First-principles data

At the PBEsol level, TiTa2NbCo8 in P3m1 shows a volume of 12 Å³/atom.
At the HSE06@PBE level, alpha-B$_6$O (+1.6% strain along [1$\bar{1}$00], no Poisson relaxation) shows a theoretical smallest direct gap of 2.781 eV.
According to MACE-MPA-0 (machine-learned potential), Ba$_2$CeSnO$_6$ in P4/mmm has a volume of 16 Å³/atom.
At the r2SCAN level, hexagonal CdTe in P6$_3$mc shows a theoretical smallest direct gap of 1.226 eV. Experiment gives CdTe (P63mc) a band gap of 1.47 eV (film, UV-Vis absorption).
At the r2SCAN level, InBAsP in R3m shows a density of 4.946 g/cm³, a mean distance to the nearest neighbour of 2.209 Å, a lattice constant a of 3.731 Å, a lattice constant c of 19.34 Å and a mean distance from the P site to its 3 nearest neighbours of 2.234 Å.
According to PBEsol, perovskite-type Rh3ErC has a magnetic moment of 0.6 μB/atom.
According to PBEsol, ordered Sc$_{0.75}$In$_{0.25}$N in R$\bar{3}$m (biaxial ε$_∥$ = +1.6%, (0001) plane) has an electron effective mass of 0.44 m_e.
According to LDA, FePtNi$_6$ in Fm$\bar{3}$m has a magnetic moment of 0.9 μB/atom.